Computed values

| compound | symmetry | case | theory | remark | result | lab value |
|---|---|---|---|---|---|---|
| trigonal Hg3ZnS2Se2 | P3m1 | - | PBEsol | - | mass density 7.219 g/cm3; mean nearest-neighbour distance 2.511 Å; lattice parameter a 4.139 Å; lattice parameter c 13.79 Å; mean bond length between the Hg site and its 4 nearest neighbours 2.591 Å | - |
| trigonal Ga3AlP4 | P3m1 | ε_[0001] = +2%, uniaxial | LDA | - | average volume per atom 20 Å3/atom | - |
| orthorhombic AgAsF4 | Cmmm | - | PBEsol | - | average volume per atom 16 Å3/atom | - |
| triclinic LiCuMn2O4 | P-1 | (001)-plane biaxial strain: -3.6%, cell clamped out of plane | PBE | - | net magnetic moment μ 1.0 Bohr magnetons per atom | - |
| scheelite HfGeO4 | - | under an applied pressure of 5 GPa | PBEsol | - | average volume per atom 10 Å3/atom | HfGeO4 (I41/a) at ambient pressure: volume = 10.34 Å³/atom (diffraction) |
| tetragonal Bi2Sr2CaCu2O8 | I4/mmm | - | r2SCAN | doubtful: it includes the strain energy of another functional's geometry | ΔE_f -1.8 eV/atom | - |
| MoS2 | - | isolated sheet, uniaxial strain of -1% parallel to the shortest primitive vector | PET-OMAD-S (machine-learned potential) | - | lowest optical phonon frequency at Γ (imaginary shown as negative) 264.5 cm^-1 | - |
| Ta3NbTi2C6 | C2 | - | PBE | - | N(E) within ~0.4 eV of E_F 0.315 states/eV per atom | - |
| orthorhombic RbCaBr2I | Pmma | ε_[001] = +2.4%, uniaxial | LDA | - | average electron effective mass 0.34 m_0 | - |
| tetragonal MgO | P4_2/mnm | ε_[001] = +2%, uniaxial | LAK | - | average electron effective mass 0.38 m_0 | - |
| monoclinic CoNiAu2Sn4 | C2/m | - | PBEsol | - | ΔE_f -0.2 eV/atom | - |
| orthorhombic Fe3Pt2Ni3 | Pmmm | biaxial ε_∥ = -0.5%, (010) plane | PBEsol | - | longest center-to-vertex distance in the Pt coordination polyhedron 2.581 Å; out-of-plane strain normal to (010) 0.525 % | - |
| monoclinic SnGeSi2O8 | C2 | (100)-plane biaxial strain: +2.4%, cell clamped out of plane | LDA | doubtful: it relaxed to a cell whose proportions differ from the given one's by over 8% | calculated smallest valence-to-conduction band gap at the same k-point 3.076 eV | - |
| tetragonal CoNiZnSn | P4mm | - | PBE | - | mass density 9.027 g/cm3; mean nearest-neighbour distance 2.602 Å; lattice parameter a 3.106 Å; lattice parameter c 5.752 Å; mean bond length between the Co site and its 13 nearest neighbours 2.772 Å | - |
| cubic RbCdF3 | - | - | LDA | - | calculated band gap E_g 2.9 eV | - |
| monoclinic SnSSe | P2/m | - | HSE06@PBE | - | calculated band gap E_g 1.3 eV | SnSSe (alloy, P-3m1): band gap = 1.59 eV (nanostructure, diffuse reflectance) |
| orthorhombic LiBiMoO6 | Imma | - | vdW-DF-C09 | - | average electron effective mass 1.05 m_0 | - |
| alpha-HFeO2 | - | biaxial ε_∥ = +0.75%, (001) plane | PBE | not the ground state; doubtful | N(E) within ~0.4 eV of E_F 0.732 states/eV per atom; spin polarization near E_F -24.09 %; energy relative to the unstrained structure 0.471 meV/atom | - |
| trigonal Ag5InAsO6 | P312 | - | PBEsol | - | lattice parameter a 5.565 Å; lattice parameter c 6.383 Å; mass density 8.002 g/cm3; mean nearest-neighbour distance 2.052 Å | - |
| CuAu-ordered Ga2PAs | P-4m2 | - | PBEsol | doubtful | ε(0) 14 | - |
| Co3Pd4Ni3 | Cm | -2.4% uniaxial strain along [100], other dimensions held | PBEsol | - | net magnetic moment μ 0.9 Bohr magnetons per atom | - |
| cubic Lu2Mn21C6 | Fm-3m | - | PBE | - | average volume per atom 10 Å3/atom | - |
| GeSiO4 | P321 | P321 order with 62% unlike pairs | MACE-MPA-0 (machine-learned potential) | - | E − E(P63 ordering) -4.301 meV/atom | - |
| SrCaSn2O6 | I-42m | - | MACE-MPA-0 (machine-learned potential) | - | lowest optical phonon frequency at Γ (imaginary shown as negative) -136.9 cm^-1 | - |
| B3SbP4 | P-4m2 | on the lattice of B3AlP4 | PBEsol | - | N(E) within ~0.2 eV of E_F 0.386 states/eV per atom | - |
| In2SeS | - | isolated sheet, uniaxially strained in-plane by +1%, normal to a shortest lattice vector | PBEsol | - | in-plane strain perpendicular to the loading direction -0.279 % | - |
| monoclinic InGaSeTe | Cm | biaxial ε_∥ = -1.5%, (100) plane | PBEsol | - | calculated band gap E_g 0.0 eV | - |
| MnO2 | P42nm | +0.5% uniaxial strain along [110] | r2SCAN | - | calculated band gap E_g 1.1 eV | unstrained MnO2 (P42/mnm): band gap = 0.26 eV (powder) |
| monoclinic Ba2BiTaO6 | C2/m | - | HSE06@PBE | doubtful: the step to a band edge, which was taken from another method's bands, may not hold here | calculated smallest valence-to-conduction band gap at the same k-point 3.647 eV | Ba2BiTaO6 (R-3): band gap = 3.2 eV (film, 40 nm, optical absorption) |
| KNbO2S | P4mm | +4.5% biaxial strain in the (001) plane, other dimensions held | PBE | - | energy relative to the unstrained structure 49.71 meV/atom; average in-plane stress (tensile positive) 8.815 GPa | - |
| cubic Sr2HfLaO6 | Fm-3m | - | MACE-MPA-0 (machine-learned potential) | - | average volume per atom 17 Å3/atom | - |
| orthorhombic Ba2Ir2N3F3 | Fmm2 | - | r2SCAN | - | N(E) within ~0.2 eV of E_F 0.364 states/eV per atom | - |